Calculations on O$_{12}$P$_4$W (No. 15) with r²SCAN+U shifted to the HSE06 gap yield a refractive index (589 nm, 43° from c) of 1.73, a real part of the refractive index for E ∥ b at 589 nm of 1.74 and an index of refraction at 15° to the a-axis for a wavelength of 589 nm of 1.85. With r²SCAN+rVV10, we obtain for potassium thallium neptunium sulfide (K$_2$Tl$_3$NpS$_6$) (No. 12) a Np–S nearest-neighbor distance of 2.49 Å, a Tl–S nearest-neighbor distance of 2.96 Å and a K–S nearest-neighbor distance of 3.10 Å. Calculations on the Ca-Ni-Pd compound Ca$_8$NiPd$_2$ (No. 8) with r2SCAN yield a maximum ρλ over the transport axes of 40.8 ×10⁻¹⁶ Ω m². With r2SCAN, we obtain for the Ba-In compound Ba$_5$In$_6$ (No. 187) an intraband plasma frequency of 1.99 eV, a v$_F$,rms of 3.14 ×10⁵ m/s, a product of electrical resistivity ρ and carrier mean free path λ of 43.1 ×10⁻¹⁶ Ω m², a minimum unscreened plasma frequency of 1.96 eV, a Drude plasma energy (maximum over directions) of 2.04 eV and a ρ × λ (best axis) of 42.2 ×10⁻¹⁶ Ω m². With r2SCAN, we obtain for copper gold silicide (CuAuSi$_2$) (No. 10) an intraband plasma frequency of 4.59 eV, a v$_F$,rms of 10.2 ×10⁵ m/s, a product of electrical resistivity ρ and carrier mean free path λ of 24.7 ×10⁻¹⁶ Ω m², a minimum unscreened plasma frequency of 3.72 eV, a Drude plasma energy (maximum over directions) of 5.34 eV and a ρ × λ (best axis) of 20.2 ×10⁻¹⁶ Ω m². With r2SCAN, we obtain for titanium indium silicide (Ti$_5$In$_2$Si$_2$) (No. 64) an optical absorption per unit volume of a small spherical particle in water between 400 and 700 nm of 16 μm²/μm³ and an optical absorption per unit volume of a small spherical particle in water between 700 and 1350 nm of 5.2 μm²/μm³. With r²SCAN+U+rVV10, we obtain for KCdCo2Cl8 (P-1) a magnetic moment of 0.0 μB per atom. With r2SCAN, we obtain for La3Cu2Sn2 (Immm) (remark: metallic, and in good metals electrons carry most of the heat) a K/G of 2.38, a compressional wave velocity of 3.76 km s⁻¹, a transverse sound velocity of 1.95 km s⁻¹, an average sound velocity of 2.18 km s⁻¹, a characteristic Debye temperature Θ of 215 K and a κ$_L$,min of 0.47 W/m-K. Calculations on rubidium thallium bromide (Rb$_3$Tl$_2$Br$_9$) (No. 164) with r²SCAN+rVV10 yield a pressure coefficient of the band gap dE_g/dP of -91.9 meV/GPa, a computed bandgap volume deformation potential α$_V$ of 1.77 eV, a computed V(∂E$_g$^dir/∂V) of 1.81 eV and a modulus of hydrostatic compression of 19.3 GPa. Experiment gives SiP2 (Pbam) an optical gap of 1.89 eV (300 K, optical absorption). With GW (G0W0@r²SCAN), we obtain for orthorhombic SiP2 (Pbam) a computed band gap E$_g$ of 2.1 eV. Calculations on L10 PtZn (P4/mmm) with r2SCAN yield a reflectance at a wavelength of 450 nm of 52 %, a reflectance at a wavelength of 550 nm of 57 %, a reflectance at a wavelength of 633 nm of 60 % and a reflectance at a wavelength of 650 nm of 60 %. Calculations on the Ba-Au-Al compound BaAu$_2$Al$_4$ (No. 62) with r2SCAN yield a computed band gap E$_g$ of 0.0 eV. Calculations on CuNiFe4O8 (C2/m) with r²SCAN+U yield a bulk modulus B of 193 GPa. With r2SCAN, we obtain for rubidium potassium osmium oxide (Rb$_2$K$_2$OsO$_4$) (No. 12) an Os–O nearest-neighbor distance of 1.90 Å, a K–O nearest-neighbor distance of 2.63 Å and a Rb–O nearest-neighbor distance of 2.86 Å. Calculations on hafnium tin carbide (Hf$_6$SnC) (No. 148) with r2SCAN yield a N(E$_F$) of 0.61 per eV per atom. With r2SCAN, we obtain for CaRh$_6$Sb$_3$Si (No. 187) an intraband plasma frequency of 3.03 eV, a v$_F$,rms of 4.01 ×10⁵ m/s, a product of electrical resistivity ρ and carrier mean free path λ of 23.4 ×10⁻¹⁶ Ω m², a minimum unscreened plasma frequency of 2.78 eV, a Drude plasma energy (maximum over directions) of 3.15 eV and a ρ × λ (best axis) of 21.6 ×10⁻¹⁶ Ω m².